crystal, symmetry, case, method, remark, work function Φ [eV], experimental value
CGe2Si3, P3m1, "(11-20) face, 7.3 Å slab", GGA-PBEsol, -, 4.70, -
rock-salt BiY, -, "(001) face, 12.7 Å slab", r2SCAN+rVV10, doubtful, 3.99, -
Pb5S2Se3, I4/mmm, "(100) face, 6.4 Å slab", GGA-PBEsol, -, 4.38, -
InN4Sc3, R-3m, "(11-20) face, 4.9 Å slab", GGA-PBE, -, 3.97, -
Ba2NbS6Ti, P-3m1, "(10-10) face, 5.8 Å slab", GGA-PBEsol, -, 3.74, -
Ag6Au, R-3, "(11-20) face, 7.6 Å slab", GGA-PBEsol, -, 4.24, -
VMoC2, R-3m, "(10-10) surface, 5.2 Å film", GGA-PBEsol, -, 4.44, -
C3Ta2Ti, Immm, "(001) face, 9.4 Å slab", GGA-PBE, -, 4.11, -
PtTe2, P-3m1, "(10-10) face, 7.0 Å slab", GGA-PBE, -, 4.80, "PtTe2 (1T, P-3m1): work function 4.65 eV (single crystal, (001) face, ultraviolet photoelectron spectroscopy)"
SbScSnTe4, -, "Sn_Sb^0 defect in a sheet, periodic cell with 28 atoms", LAK, doubtful, 4.28, -
Ti6GaAl5, C2/m, "(001) surface, 5.9 Å film", GGA-PBEsol, -, 4.15, -
MoW, P2_1/m, "(001) face, 15.4 Å slab", GGA-PBEsol, -, 4.39, -